Calculated properties

| Compound | Space group | Method | Result | experiment |
|---|---|---|---|---|
| CsLaCdBr6 | P-31c | r2SCAN+rVV10 | electron occupation of the 5p subshell per cesium atom 6.0; occupied Cs 5p band center relative to the valence band maximum -6.19 eV; electron occupation of the 5d subshell per lanthanum atom 1.6; electron occupation of the 4f subshell per lanthanum atom 0.2; occupied La 4f band center relative to the valence band maximum -0.52 eV; electron occupation of the 4d subshell per cadmium atom 10 | - |
| RhSc₂Ge | P2₁/m | r2SCAN | ħω_p (intraband, unscreened) 3.49 eV; smallest eigenvalue of the unscreened plasma frequency tensor 1.89 eV; lowest plasmon frequency 14.27 eV; solar absorptance at zero transmittance 46 %; luminous transmittance T_lum for a 10 nm thin film 28 %; spectral width of the indefinite-permittivity range 0.00 eV | - |
| Y₄NCl₆ | Pbam | r2SCAN+rVV10 | minimum yttrium–nitrogen bond distance d_min 2.39 angstrom; minimum yttrium–chlorine bond distance d_min 2.71 angstrom | - |
| Sc8SbAs3Te4 | R-3m | r2SCAN | minimum scandium–arsenic bond distance d_min 2.71 angstrom; minimum scandium–antimony bond distance d_min 2.84 angstrom; minimum scandium–tellurium bond distance d_min 2.92 angstrom | - |
| SnUNa₂Te₄ | P2/m | r2SCAN+rVV10 | magnetic moment at the U site 2.18 Bohr magnetons | - |
| GaPtPd₂ | Fmmm | r2SCAN | imaginary dielectric function ε2 (interband only) at 3 eV 12; imaginary dielectric function ε2 (interband only) at 5 eV 7.5 | - |
| CuNa₂F₅ | Imm2 | r2SCAN | minimum copper–fluorine bond distance d_min 1.85 angstrom; minimum sodium–fluorine bond distance d_min 2.24 angstrom | - |
| Cr₂ScAgO₇ | C2 | r2SCAN+U | ratio of bulk modulus to shear modulus 2.96; compressional wave velocity 5.83 km s⁻¹; vt 2.81 km s⁻¹; mean sound speed 3.16 km s⁻¹; Debye temp. 396 K; lower limit of lattice thermal conductivity 1.1 W/(m K) | - |
| tin monosulfide | P3m1 | HSE06 | calculated minimum vertical gap between the valence and conduction bands 1.84 eV; calculated Eg^SOC 0.59 eV; calculated direct band gap with SOC 1.82 eV | SnS (orthorhombic puckered-layer (Pmcn), Pnma): smallest direct gap 1.28 eV (300 K, polarized reflection/transmission); SnS (orthorhombic, Pnma): band gap 1.08 eV |
| AlRh₄Sc₃ | R3̄m | r2SCAN | reflectivity (450 nm) 34 %; reflectivity (550 nm) 44 %; reflectivity (633 nm) 53 %; reflectivity (650 nm) 55 % | - |
| Y3Mg2Ag3 | Immm | r2SCAN | average volume of yttrium atoms by Bader partitioning 18.2 Å³; average volume of magnesium atoms by Bader partitioning 18.0 Å³; average volume of silver atoms by Bader partitioning 33.0 Å³ | - |
| SnRhNiLaAs | P4/nmm | r2SCAN | mean ε2 over 800–2500 nm (interband only, no Drude term) 22 | - |
| C₈H₆O₅Zn | C2/c | r2SCAN+rVV10 | electron occupation of the 3d subshell per zinc atom 9.9; occupied Zn 3d band center relative to the valence band maximum -4.19 eV; electron occupation of the 1s subshell per hydrogen atom 0.6; occupied H 1s band center relative to the valence band maximum -5.69 eV; electron occupation of the 2p subshell per carbon atom 2.6; occupied C 2p band center relative to the valence band maximum -4.48 eV | - |
| YSc5Al4 | P4/mmm | r2SCAN | ħω_p (intraband, unscreened) 2.44 eV; smallest eigenvalue of the unscreened plasma frequency tensor 1.73 eV; lowest plasmon frequency 13.89 eV; negative of the ratio of the real to the imaginary part of the permittivity at 633 nm 0.06; solar absorptance at zero transmittance 42 %; luminous transmittance T_lum for a 10 nm thin film 21 % | - |
| C18H10Ca2CuO14 | P-1 | r2SCAN+rVV10 | magnetic moment at the Cu site 0.67 Bohr magnetons | - |
| Zr5AuSb3 | P63/mcm | r2SCAN | imaginary dielectric function ε2 (interband only) at 0.5 eV 66; imaginary dielectric function ε2 (interband only) at 0.75 eV 48; imaginary dielectric function ε2 (interband only) at 1 eV 35; imaginary dielectric function ε2 (interband only) at 1.25 eV 29; imaginary dielectric function ε2 (interband only) at 1.5 eV 22; imaginary dielectric function ε2 (interband only) at 2 eV 18 | - |